Simulation summary

| Formula | Space group | System | Method | Result | experiment |
|---|---|---|---|---|---|
| trigonal LiSiCN3 | P3m1 | - | a calculation of effective masses (r2SCAN on HSE06's structure, without spin-orbit coupling) | mean hole effective mass mh* 3.07 m_0; electron effective mass for density of states calculations 2.39 m_0; m*e along the lightest axis 0.43 m_0; m*e along the heaviest axis 11.25 m_0; CB to CB+1 separation ΔE at the CBM k-point 2.62 eV; hole density-of-states effective mass 7.13 m_0 | - |
| Ta2N | P-3m1 | - | r2SCAN, from the optical spectrum | intraband plasma frequency 6.33 eV | - |
| delafossite AlAgO2 | R-3m | - | HSE06 | theoretical lowest direct bandgap 4.16 eV; density 6.28 g/cc; formation energy with respect to competing phases -32 meV atom⁻¹ | - |
| trigonal Sn2RbF3 | P-3m1 | - | r2SCAN+rVV10 | formation energy from the elements -2.0 eV per atom | - |
| BaSeO4 | I41/a | - | PBEsol | mean linear thermal expansion coefficient at 300 K (full QHA, PBEsol) 14.7 ppm/°C; proportion of the positive thermal expansion contribution cancelled by negative-Grüneisen phonons at 300 K in PBEsol 2 % | - |
| orthorhombic TaSeF3 | Imm2 | - | r2SCAN+rVV10 | average volume per atom 20 A^3/atom | - |
| Pb3Bi | Cmcm | - | r²SCAN | total magnetic moment per atom 0.0 μB/atom | - |
| tetragonal InZr | P4/mmm | - | r²SCAN | electrical resistivity due to phonon scattering at 300 K along the least resistive direction 12.18 μΩ-cm; ratio of the largest to the smallest principal resistivity 2.51; phonon-limited resistivity at 77 K from the Ziman formula (r2SCAN) 2.62 μΩ-cm; r2SCAN phonon-limited TCR at 300 K 0.36 % per K; Drude momentum relaxation time at T = 300 K calculated with r²SCAN 12.6 fs; intraband plasma energy at the r2SCAN level 5.05 eV | - |
| TlInI2 | Amm2 | - | r2SCAN+rVV10 | formation energy from the elements -0.6 eV per atom | - |
| orthorhombic BiBaO2Cl | Cmcm | - | HSE06 with spin-orbit coupling | HSE06 direct–fundamental gap difference including SOC 0.03 eV; HSE06 band gap reduction due to spin-orbit coupling 0.29 eV | - |
| calcite-type InBO3 | R-3c | temperature: 300, carriers: electrons, doping: 19 | r2SCAN's bands with HSE06's correction to the gap (with spin-orbit coupling) | theoretical fundamental gap including spin–orbit effects 4.70 eV | band gap 5.4 eV (powder) |
| ScRu2Sb | Fm-3m | element: Sb | PBEsol, harmonic | lowest Γ-point optical phonon frequency (PBEsol, negative if imaginary) 188 cm^-1; highest zone-centre vibrational frequency in PBEsol neglecting LO–TO splitting 262 cm^-1; PBEsol-calculated frequency of the lowest-lying cell-doubling phonon (negative for an unstable mode) 128 cm^-1; PBEsol minimum phonon frequency ω_min (negative if imaginary, otherwise set to 0) 0 cm^-1; maximum phonon frequency (PBEsol) 312 cm^-1; centroid of the PBEsol phonon density of states 192 cm^-1 | - |